Computed values

Formula & Space group & System & Method & Result & measured \\
\hline
perovskite TlCrO3 & - & - & r²SCAN+U & mean atomic volume 11.1 Å3/atom & - \\
La2Zr2O7 & #227 & - & r2SCAN & mean atomic volume 14.4 Å3/atom & volume 14.26 Å³/atom (diffraction) \\
Mn8Co & #139 & - & r2SCAN & site magnetic moment (max.) 3.77 Bohr magnetons; μ_0M 0.00 T; magnitude of the spin polarization at the Fermi level 0.00 % & - \\
Rb2Li2SiO4 & #2 & - & diffusion Monte Carlo on cohesion (with LDA's fixed nodes, against r²SCAN) & diffusion Monte Carlo correction to the cohesive energy 0.07 eV per atom & - \\
ordered Ta0.5Nb0.5O2(001) slab & #12 & - & r2SCAN & VBM depth below vacuum 5.51 eV & - \\
Th2NiP2 & P63/mmc & - & r2SCAN & mass density 9.30 g/cm^3; decomposition energy ΔE_d (compound minus competing phases) -12 meV/atom; cohesive energy (E_coh) 6.15 eV per atom; DOS(E_F) 0.26 per eV per atom & - \\
YMn2Co4Ge6 & #65 & - & r2SCAN & net magnetic moment μ 0.00 Bohr magnetons per atom & - \\
Fe2SiO4 olivine & - & u: 9.4, double counting: following, bands: pbesol, kelvin: 600 & PBEsol+DMFT at 600 K with U = 9.4 eV, paramagnetic & DMFT gap in the paramagnetic phase 3.82 eV; maximum single-axis long-lived local moment of the paramagnetic phase from DMFT 3.90 Bohr magnetons; largest equal-time local moment along one axis in DMFT 3.91 Bohr magnetons & - \\
orthorhombic LaYO3 & Pnma & - & HSE06 & E (HSE06) 172 GPa; elastic shear modulus 66.1 GPa; bulk modulus B 144 GPa & - \\
Ge2Mo2O7 & C2/m & - & r²SCAN+U & mass density 5.31 g/cm^3; decomposition energy ΔE_d (compound minus competing phases) 55 meV/atom & - \\
NiAs-type FeSb & #194 & - & r2SCAN & site magnetic moment (max.) 2.51 Bohr magnetons; μ_0M 0.00 T; magnitude of the spin polarization at the Fermi level 0.00 %; energy of the lowest non-ferromagnetic order relative to the ferromagnetic state -65 meV per magnetic atom & - \\
clinoenstatite (MgSiO3) & - & - & diffusion Monte Carlo on cohesion (with LDA's fixed nodes, against r²SCAN) & diffusion Monte Carlo correction to the cohesive energy 0.01 eV per atom & - \\
Y5Au2(111) slab & #15 & - & r2SCAN & γ_surf 1.17 J m-2 & - \\
Zr5Se8 & Cm & - & HSE06 & calculated band gap 0.00 eV & - \\
Fe13Co2 & C2/m & (60-1) surface & r2SCAN & E_vac − E_F 4.87 eV & - \\
ordered Mg0.25Zn0.75O & #221 & - & r2SCAN & ΔH_f -1.90 eV per atom & - \\